{"formula": "YMgGa", "sg": "P-62m", "xc": "PBE", "magnetization M [μB per atom]": 0.00}
{"formula": "Li3FeN2", "sg": "Cm", "xc": "r2SCAN", "ρ_calc [g/cm^3]": 3.19, "energy of cohesion [eV per atom]": 3.71}
{"formula": "LuOF", "sg": "R-3m", "xc": "rev-vdW-DF2", "magnetization M [μB per atom]": 0.00}
{"formula": "CaZrO2", "sg": "P6_3/mmc", "xc": "r2SCANh", "volume [Å3/atom]": 12.5}
{"formula": "Cs3BiTe3", "sg": "R3c", "xc": "PBE", "formation energy per atom [eV per atom]": -0.82}
{"formula": "MoB-type WB", "expt.": "band gap = 0 eV (a metal, no gap)", "xc": "r2SCAN", "calculated energy gap [eV]": 0.00}
{"formula": "Ra2PbO4", "sg": "C2/m", "xc": "r2SCAN", "volume [Å3/atom]": 20.9}
{"formula": "LiRhV2O6", "sg": "Pnnm", "xc": "r2SCAN", "ρ_calc [g/cm^3]": 5.45, "decomposition energy ΔE_d (compound minus competing phases) [meV per atom]": 134, "energy of cohesion [eV per atom]": 5.43, "electronic DOS g(E_F) [per eV per atom]": 0.36}
{"formula": "ilmenite-type ZnSiO3", "expt.": "ZnSiO3 (C2/c): volume = 11.05 Å³/atom (diffraction)", "xc": "r2SCANh", "volume [Å3/atom]": 8.9}
{"formula": "Na2RuTeO6", "sg": "R3", "xc": "r2SCAN", "formation energy per atom [eV per atom]": -1.46}
{"formula": "GdNi", "sg": "Pm-3m", "expt.": "GdNi (Cmcm): volume = 20.66 Å³/atom (diffraction)", "xc": "PBE", "volume [Å3/atom]": 19.9}
{"formula": "CaPbF6", "sg": "R-3", "xc": "r2SCAN+rVV10", "magnetization M [μB per atom]": 0.00}